{"formula": "Sb₄Se₃Te₃(0 1 0) surface", "sg": "C2/m", "case": "4.1 Å thick", "xc": "PBEsol+D3(BJ)", "ionization potential [eV]": 5.06}
{"formula": "Cd₈Se₅Te₃", "sg": "Cm", "xc": "PBEsol", "lattice constant a [Å]": 29.80, "lattice constant b [Å]": 4.412, "lattice constant c [Å]": 7.630}
{"formula": "Ga₄Al₃Sb₇", "sg": "R3m", "case": "neutral Ga-on-Sb antisite (Ga_Sb) (site 7 of 7), 42 atoms per supercell, pure elements as reference", "xc": "PBEsol", "remark": "doubtful: it relaxed to a cell whose proportions differ from the given one's by over 8%", "defect formation energy [eV]": 1.55}
{"formula": "Sb₂S₃", "sg": "R-3m", "case": "substitutional I on the S site (I_S) (3-fold site), site fraction 1/21", "xc": "PET-MAD-S 1.6 (machine-learned potential)", "remark": "doubtful: it includes the strain energy of another functional's geometry", "substitution energy [eV]": -0.13}
{"formula": "ZrAsBr", "sg": "P3m1", "case": "freestanding sheet, number of layers: 3", "xc": "HSEsol", "remark": "doubtful", "electron affinity [eV]": 3.41}
{"formula": "MnTe2", "sg": "Pa-3", "xc": "PBE", "density of states within about 0.4 eV of the Fermi level [states/eV per atom]": 0.764, "spin polarisation near the Fermi level [%]": -72.92, "largest spin moment on one atom [μB]": 1.204, "experiment": "ordered moment 4.28 μB (for Mn, at 4 K)"}
{"formula": "Mg₃ZnSe₄", "sg": "R-3m", "case": "neutral vacancy on the Mg sublattice (V_Mg) (site 1 of 2), 32 atoms per supercell, pure elements as reference", "xc": "PBEsol", "defect formation energy [eV]": 3.87}
{"formula": "CoZnTe2", "sg": "P-4m2", "case": "neutral Te vacancy, under +3% of biaxial strain in the (001) plane, 32-atom cell", "xc": "PBEsol", "net spin moment of the cell [μB]": 0.002, "largest spin moment on one atom [μB]": 1.627}
{"formula": "Bi₂Sb₂Se₃S₃", "sg": "Pm", "xc": "PBE+D3(BJ)", "energy of formation [eV per atom]": -0.36}
{"formula": "CuO", "sg": "P42/mmc", "xc": "r2SCAN", "density of states within about 0.4 eV of the Fermi level [states/eV per atom]": 0.570}
{"formula": "Au(1 1 1) surface", "case": "7.1 Å thick", "xc": "WC", "work function [eV]": 5.30, "experiment": "work function 5.5 eV ((111) face, two-photon photoemission)"}
{"formula": "FeCoB₂(0 1 0) surface", "sg": "Pmc2₁", "case": "11.8 Å thick", "xc": "LDA", "calculated band gap [eV]": 0.00}
{"formula": "Al₂InGaO₆(10-10) surface", "sg": "P-3m1", "case": "5.4 Å thick", "xc": "revPBE", "calculated smallest direct gap [eV]": 1.938}
{"formula": "NaLiTaNbO₆", "sg": "R3", "xc": "PBEsol", "calculated band gap [eV]": 4.19}
{"formula": "ZnSe", "sg": "I-4m2", "case": "under -1% of biaxial strain in the (001) plane", "xc": "revPBE+D3(BJ)", "calculated widest gap near the Fermi level [eV]": 1.235, "calculated gap between filled and empty levels [eV]": 1.235, "experiment": "unstrained ZnSe (F-43m): band gap 2.7 eV (bulk)"}
{"formula": "SnGe₃S₂Se₆", "case": "freestanding sheet", "xc": "r2SCAN", "remark": "doubtful: it includes the strain energy of another functional's geometry", "energy of formation [eV per atom]": -0.21}